YOs2Si2 (I4/mmm): calculated and measured properties

Lattice constant a: calculated: PBEsol 4.123 Å; r2SCAN 4.168 Å; PBE 4.172 Å | measured: 4.135 Å (diffraction)